## CoMo₂RuTa₄ (space group R3̄m)
MACE-MPA-0 (machine-learned potential) results
V/N: 15.9 Å³ per atom

## CHfSiSn (space group Pmm2)
DFT (PBEsol) results
V/N: 18.0 Å³ per atom

## TiPdSi2 (space group Pmn21)
DFT (PBE) results
V/N: 14.6 Å³ per atom

## BNi (space group Cmcm), +0.75% [001] uniaxial strain
DFT (PBEsol) results
V/N: 7.9 Å³ per atom
measured: unstrained BNi (Cmcm): volume = 8.02 Å³/atom (diffraction)

## Ti3VC2N2 (space group Cm)
PET-MAD-S 1.6 (machine-learned potential) results
V/N: 9.6 Å³ per atom

## SiSn₇ (space group P3m1)
DFT (PBE) results
V/N: 34.5 Å³ per atom

## AsScSe₂Te (space group R3m)
PET-OMat-S+D3(BJ) (machine-learned potential) results
V/N: 24.0 Å³ per atom

## HfO₈Ti₃ (space group C222)
GFN1-xTB (tight binding) results
V/N: 10.7 Å³ per atom

## C₃GeSi₃Sn (space group P3m1)
rev-vdW-DF2 results
V/N: 14.3 Å³ per atom

## GeHf₃O₈ (space group Immm)
WC results
V/N: 11.8 Å³ per atom

## AlF₇Na₂Ni (space group Imma)
PBE+U results
V/N: 12.3 Å³ per atom

## AgTaW₃ (space group Cm), P = 7.5 GPa
EAM (force field) results
V/N: 16.4 Å³ per atom

## Al3InO6 (space group R3)
MACE-MPA-0 (machine-learned potential) results
V/N: 9.7 Å³ per atom

## Co₃PW₂ (space group P6₃/mmc)
DFT (PBE) results
V/N: 11.9 Å³ per atom

## Bi₂GeSb₂Se₇ (space group P3m1), ε_biax = -0.5% in the (0001) plane
rVV10 results
V/N: 28.0 Å³ per atom

## CdGeLa₂ (space group Amm2)
RPBE results
V/N: 30.8 Å³ per atom

## CuPt-ordered InAlP2 (space group R3m), -1.5% biaxial strain in the (0001) plane
PET-OMAD-S (machine-learned potential) results
V/N: 22.4 Å³ per atom

## zinc-blende SZn, ε_biax = +0.8% in the (001) plane
PET-OMAD-S (machine-learned potential) results
V/N: 19.3 Å³ per atom
measured: unstrained SZn (F-43m): volume = 19.84 Å³/atom (diffraction)

## CdHg5Te6 (space group Pm)
PET-OMat-S (machine-learned potential) results
V/N: 37.0 Å³ per atom

## CoNiV₆ (space group Pm3̄)
DFT (PBE) results
V/N: 12.6 Å³ per atom

## CoIr₂Si₆ (space group P3̄m1)
optB86b-vdW results
V/N: 14.6 Å³ per atom

## C14 Mn₂Ti, ε_biax = -2.25% in the (0001) plane
DFT (PBEsol) results
V/N: 12.0 Å³ per atom
measured: unstrained Mn2Ti (P63/mmc): volume = 13.27 Å³/atom (diffraction)

## GeSi (space group C2/c)
GFN1-xTB (tight binding) results
V/N: 21.3 Å³ per atom

## GdTaO4 (space group P2/c)
DFT (PBEsol) results
V/N: 12.5 Å³ per atom
measured: volume = 12.61 Å³/atom (diffraction)

## LaRu4P12 (space group Im-3), -0.5% biaxial strain in the (001) plane
DFT (PBE) results
V/N: 15.6 Å³ per atom

## SeZn (space group P6₄22)
PET-MAD-S 1.6 (machine-learned potential) results
V/N: 20.6 Å³ per atom
measured: SeZn (F-43m): volume = 22.76 Å³/atom (diffraction)

## CaCu5-type Ni₅Y, ε_biax = +1% in the (0001) plane
DFT (PBEsol) results
V/N: 13.2 Å³ per atom
measured: unstrained Ni5Y (P6/mmm): volume = 13.65 Å³/atom (diffraction)

## Mn₃MoO₁₂Sr₄ (space group P4/mmm)
PBE+U results
V/N: 12.3 Å³ per atom

## Au₃In₅SbSn₃ (space group Amm2), ε_biax = -1.5% in the (001) plane
MACE-MPA-0 (machine-learned potential) results
V/N: 26.9 Å³ per atom

## ZrSi5N8 (space group F-43m)
DFT (PBEsol) results
V/N: 9.2 Å³ per atom

## TaWS2Se2 (space group P-6m2)
DFT (LDA) results
V/N: 18.9 Å³ per atom

## Bi₂CdMg₂ (space group P3̄m1)
DFT (PBEsol) results
V/N: 28.2 Å³ per atom